* Mg2GeSiN4 [Pc]: r²SCAN volume 11 Å³ per atom
* BaNi5Ge3 [Cmcm, orthorhombic]: r²SCAN volume 16 Å³ per atom
* Ag16PdIn15Te24Se8 [P1, triclinic]: r2SCAN+rVV10 volume 32 Å³ per atom
* PrIr3B2 [P6/mmm]: r2SCAN+rVV10 volume 14 Å³ per atom; vs experiment: volume = 13.60 Å³/atom (diffraction)